Simulation summary

| formula | space group | system | functional | volume per atom [Å³/atom] | experiment |
|---|---|---|---|---|---|
| FeCoC | P2/m, #10 | 1/1 superlattice | PET-OMat-S (machine-learned potential) | 9.3 | - |
| CsRb3Pt2Bi4 | Amm2 | - | DFT (r2SCAN) | 38.9 | - |
| ordered Hf<sub>0.5</sub>Ti<sub>0.5</sub>Nb<sub>2</sub> | Amm2, #38 | 1/1 superlattice | PET-OMat-S (machine-learned potential) | 18.8 | - |
| TiIrRh | P2/c | 2 + 2 superlattice | DFT (PBEsol) | 14.2 | - |
| HfTiFe<sub>3</sub>As<sub>2</sub> | R3m, #160 | 2/2 superlattice | DFT (r2SCAN) | 13.6 | - |
| TiIr2 | C2/m | - | hybrid DFT (HSE06) | 14.4 | - |
| Sr<sub>3</sub>NBi | P6<sub>3</sub>/mmc, #194 | - | PET-OMAD-S (machine-learned potential) | 28.9 | - |
| ZrMnZn<sub>3</sub>Hg | R3m, #160 | - | DFT (PBEsol) | 15.8 | - |
| ZnGeP<sub>2</sub> | R3m, #160 | - | DFT (r2SCAN) | 20.1 | ZnGeP2 (I-42d): volume 20.05 Å³/atom (diffraction) |
| beta-MoGe<sub>2</sub> | I4/mmm, #139 | - | optPBE-vdW | 15.6 | MoGe2 (Pnma): volume 15.65 Å³/atom (diffraction) |
| Lu<sub>6</sub>Al<sub>2</sub>CO | P4/mmm, #123 | 1/1 superlattice | DFT (PBEsol) | 19.7 | - |
| Cu<sub>2</sub>AlGaS<sub>4</sub> | P222<sub>1</sub>, #17 | 2/2 superlattice | hybrid DFT (HSE06) | 18.8 | - |
| Mg<sub>2</sub>SiGeO<sub>6</sub> | C2/m, #12 | 1/1 superlattice | rigid-ion Morse (force field) | 9.1 | - |
| Li<sub>4</sub>Ag | I4/m, #87 | - | DFT (PBEsol) | 16.7 | - |
| AuInGeS<sub>4</sub> | I-4, #82 | - | SevenNet-l3i5 (machine-learned potential) | 23.8 | - |
| Pt<sub>4</sub>CoNi | P4/mmm, #123 | 1/1 superlattice | DFT (PBEsol) | 13.6 | - |
| ZnSe | - | - | Stillinger-Weber (force field) | 22.8 | volume 22.76 Å³/atom (diffraction) |
| Zr<sub>3</sub>Ru<sub>2</sub>Ir | P4/mmm, #123 | - | DFT (r2SCAN) | 17.5 | - |
| ordered Zn<sub>0.5</sub>Cd<sub>0.5</sub>Se | R3m, #160 | 2/2 superlattice | Stillinger-Weber (force field) | 25.1 | - |
| CrMoB | P4/nbm, #125 | 2/2 superlattice | MACE-MPA-0 (machine-learned potential) | 10.7 | - |
| InBiTe2 | R-3m | - | DFT-LDA | 30.9 | - |
| Y<sub>2</sub>Pt<sub>2</sub>NiPdIn<sub>2</sub> | P3m1, #156 | 2/2 superlattice | DFT (r2SCAN) | 19.6 | - |
| HfZrTiRuN<sub>4</sub> | Pm, #6 | 2/2 superlattice | DFT (PBEsol) | 10.5 | - |
| Ti<sub>2</sub>Ru<sub>3</sub>BiSb | R3m, #160 | 1/1 superlattice | MACE-MPA-0 (machine-learned potential) | 17.3 | - |